{"formula": "GeNa₂O₃", "sg": "Cmc2₁", "xc": "PBEsol+D3", "computed Eg (direct) [eV]": 3.307}
{"formula": "Al4SbAs3", "sg": "P-43m", "xc": "PBEsol0", "computed Eg (direct) [eV]": 2.016}
{"formula": "Hf₃O₈Sn", "sg": "P4̄m2", "case": "P = 2 GPa", "xc": "GLLB-SC", "computed Eg (direct) [eV]": 5.093}
{"formula": "Sn4SSe3", "sg": "Pm", "experimental value": "Sn4SSe3 (alloy, Pnma): band gap 0.99 eV (77 K)", "xc": "GW (G₀W₀@PBE)", "computed Eg (direct) [eV]": 1.100}
{"formula": "GeN₄O₂Si₂Ti", "sg": "P1", "case": "uniaxial strain ∥ [010]: -1%", "xc": "HSEsol", "computed Eg (direct) [eV]": 4.104}
{"formula": "SnBi4Te7", "sg": "P-3m1", "case": "+2.4% biaxial strain in the (0001) plane", "xc": "HSE06@PBE", "remark": "doubtful: the step to a band edge, which was taken from another method's bands, may not hold here", "computed Eg (direct) [eV]": 0.401}
{"formula": "GeSi5N8", "sg": "Pm", "xc": "HSE", "computed Eg (direct) [eV]": 5.590}
{"formula": "ordered Ge₀.₇₅Si₀.₂₅O₂", "sg": "R3̄", "case": "-2% biaxial strain parallel to (101̄0)", "xc": "HSE06@PBE", "computed Eg (direct) [eV]": 3.862}
{"formula": "CdF₂", "case": "sheet, uniaxial Δa/a0 = +0.8%, with a the shortest lattice vector", "xc": "GGA-PBEsol", "computed Eg (direct) [eV]": 3.784}
{"formula": "B₆InN₇", "sg": "Fmm2", "xc": "PBE+D3(BJ)", "computed Eg (direct) [eV]": 3.392}
{"formula": "O₆Se₂Sn", "sg": "Pa3̄", "case": "+1.5% axial strain along [001] at fixed cross-section", "xc": "HSE06@PBE", "computed Eg (direct) [eV]": 4.656}
{"formula": "BrPSn", "sg": "P3m1", "xc": "GW (G₀W₀@LDA)", "computed Eg (direct) [eV]": 1.775}